First-principles data

CuPt-ordered InAlP2 in R3m, -2% biaxial strain in the (0001) plane
functional: r2SCAN
εzz (z normal to the (0001) plane): 1.109 %

δ-hafnium nitride, ε_biax = +2% in the (111) plane
functional: r2SCAN
N(E) within ~0.2 eV of EF: 0.296 states/eV per atom
avg. Fermi velocity vF: 10.95 10⁵ m/s
polarization-averaged intraband plasma energy: 9.074 eV
in-plane Drude plasma frequency: 9.076 eV
ωp ∥ c: 9.072 eV
product of resistivity and electron mean free path, averaged over directions: 6.890 10⁻¹⁶ Ω m²
expt.: HfN (Fm-3m): plasma energy 8.01 eV (film, 295 K, Drude-Lorentz fit to published optical spectra)

LaBiAl2O6 in R3
functional: PBEsol
elastic tensor component C13: 76.31 GPa
elastic tensor component C33: 322.5 GPa
elastic tensor component C44: 98.62 GPa
Poisson's ratio (Hill): 0.245
longitudinal sound speed in the polycrystalline material: 6.409 km/s
vt (polycrystal): 3.726 km/s

Lu2CoNi3 in R-3m
functional: r2SCAN+rVV10
E_form: -0.38 eV per atom

TaPt2S3Se3 in Cm
functional: mBEEF
computed electronic band gap: 0.00 eV

Cs2AuCl in P4/mmm
functional: DD-RSH-CAM
computed direct band gap: 3.877 eV

CuNb2Sb3 in P-4m2, uniaxial strain ε = +1.5% along [001]
functional: PET-MAD-S 1.6 (machine-learned potential)
E_strain: 2.122 meV atom⁻¹
uniaxial tensile stress (negative in compression): 2.241 GPa

Sr2Nb2O7 in C2/m
functional: CAM-B3LYP
computed direct band gap: 9.048 eV
expt.: Sr2Nb2O7 (layered perovskite, Cmc21): band gap 3.9 eV

Ga2Al2Te5Se in Cm
functional: r2SCAN+D3(BJ)
mass per unit volume: 5.380 g cm⁻³
mean nearest-neighbour distance: 2.570 Å
length of lattice vector a: 21.07 Å
lattice parameter b: 4.046 Å
unit-cell edge length c: 6.593 Å
conventional unit cell angle β: 90.78 °

NaLiMgSe2 in P3m1
functional: ωB97X
computed direct band gap: 7.699 eV

LaPd2Ag3 in P6/mmm
functional: r2SCAN
N(E) within ~0.2 eV of EF: 0.302 states/eV per atom
polarization-averaged intraband plasma energy: 3.797 eV
in-plane Drude plasma frequency: 3.218 eV
ωp ∥ c: 4.748 eV
product of resistivity and electron mean free path, averaged over directions: 23.75 10⁻¹⁶ Ω m²
ρλ figure of merit for basal-plane transport: 30.23 10⁻¹⁶ Ω m²

Sc3In3Al2N8 in P2/m
functional: PBEsol
Debye temperature from elastic constants: 669.2 K

GaAl2In2BAs6 in Cm
functional: PET-OMat-S+D3(BJ) (machine-learned potential)
E_form: -0.13 eV per atom

rock-salt HfC in Fm-3m, +3% biaxial strain in the (111) plane, other dimensions held
functional: PBEsol
remark: without LO-TO splitting
maximum zone-center phonon frequency (no LO-TO splitting): 401 cm^-1

Zr2TiVAs2 in Immm
functional: PET-MAD-S 1.6 (machine-learned potential)
ω_max(Γ) of the simulation cell: 308.0 cm^-1
formation energy referenced to the I4/mmm phases of ZrTiAs and ZrVAs: -15.81 meV atom⁻¹

Ga4TeSeS2 in Cm, +1% biaxial strain in the (100) plane
functional: LDA
V/N: 24.2 Å^3/atom

Zn2Ga2Sn2Sb5P in C2
functional: HSE06
V/N: 29.2 Å^3/atom

BaHCl2 in P2/m
functional: PBEsol
Debye temperature from elastic constants: 215.0 K

SrCu in R-3m, uniaxial strain ε = -1% along [0001]
functional: HSE06
N(E) within ~0.2 eV of EF: 0.463 states/eV per atom
avg. Fermi velocity vF: 6.091 10⁵ m/s
E_strain: 0.276 meV atom⁻¹
uniaxial tensile stress (negative in compression): -0.316 GPa

Ta2V2Si4Sb3P in I4mm
functional: PBEsol
V/N: 16.3 Å^3/atom

Cs3RbS2 in P-4m2
functional: LDA
harmonic average of the effective mass of holes over crystal directions: 2.033 m₀
modulus of rigidity (Hill average): 5.64 GPa
VRH-averaged elastic modulus E: 15.52 GPa
elastic tensor component C11: 28.48 GPa
elastic tensor component C12: 19.70 GPa

BaYTe2 in P4/mmm
functional: PBEsol
E_form: -1.43 eV per atom

BaSrZn2In2 in P-3m1
functional: HSE12
compression modulus: 35 GPa

Mo3S4Se2 in P3m1
functional: MS-PBEl
remark: doubtful: it includes the strain energy of another functional's geometry
E_form: -0.44 eV per atom

TiVAs in P4/nmm
functional: MACE-MPA-0 (machine-learned potential)
compression modulus: 127 GPa

Rb2PdF3Cl in Amm2
functional: PBEsol
static k value: 5.4

ScInCl4Br2 in C2
functional: HSE06+D3
V/N: 29.0 Å^3/atom

MnCuZn6 in P4/mmm, ε_biax = +1% in the (001) plane
functional: r2SCAN
N(E) within ~0.2 eV of EF: 0.264 states/eV per atom
electron spin polarization in an energy window around EF: -27.16 %
maximum site-projected spin moment: 3.664 Bohr magnetons
half-trace of the in-plane stress tensor (compression negative): 0.873 GPa

BaMnAs in P4/nmm, using the BaMnP cell parameters
functional: PBEsol+SOC
N(E) within ~0.2 eV of EF: 0.636 states/eV per atom
maximum site-projected spin moment: 1.873 Bohr magnetons
maximum absolute local orbital moment: 0.024 Bohr magnetons

YPdAl2 in Cmcm
functional: r2SCAN
N(E) within ~0.2 eV of EF: 0.415 states/eV per atom

Cu2CdSnS2Se2 in C2, +0.75% biaxial strain in the (001) plane
functional: r2SCAN
V/N: 23.0 Å^3/atom

Rb2TlInBr4 in P2/m
functional: r2SCAN
E_form: -1.50 eV per atom